Calculated properties

1. In2AlSb3 (space group I-4m2): SevenNet-0 (machine-learned potential) atomic volume 34.4 Å³/atom
2. BeCd₂ (space group #15): DFT-PBEsol atomic volume 16.8 Å³/atom
3. hcp Ni (space group P63/mmc): DFT-PBE atomic volume 10.9 Å³/atom; vs expt.: Ni (Fm-3m): volume = 10.94 Å³/atom (293 K, diffraction)
4. C₂CdGaSc (space group #115): MACE-MPA-0 (machine-learned potential) atomic volume 15.9 Å³/atom
5. MgCd3SnSiO8 (space group R3m): SevenNet-0 (machine-learned potential) atomic volume 12.7 Å³/atom
6. potassium bismuthate (space group #148): PBEsol+D3 atomic volume 17.3 Å³/atom
7. PbSeSnTe (space group #160): PET-OMAD-S (machine-learned potential) atomic volume 29.7 Å³/atom
8. Al₄AsP₃ (space group #215): DFT (LDA) atomic volume 20.7 Å³/atom
9. CdMg₃SeTe₃ (space group #25): DFT (LDA) atomic volume 31.3 Å³/atom
10. InNi₂Sb (space group #31): DFT-PBE atomic volume 17.0 Å³/atom
11. GeO₄Ti (space group #113): MACE-MPA-0 (machine-learned potential) atomic volume 10.2 Å³/atom
12. Si2GeC (space group P-4m2): revPBE atomic volume 15.8 Å³/atom
13. InTi₃ (space group #44): DFT-PBEsol atomic volume 17.6 Å³/atom
14. BrIIn₂O₆Sn₂ (space group #69): DFT-PBEsol atomic volume 16.4 Å³/atom
15. Ba₄SSe₃ (space group #221): PET-OMat-S (machine-learned potential) atomic volume 36.5 Å³/atom
16. NbSi₈Ta₂Ti₄V (space group #65): DFT-PBE atomic volume 15.0 Å³/atom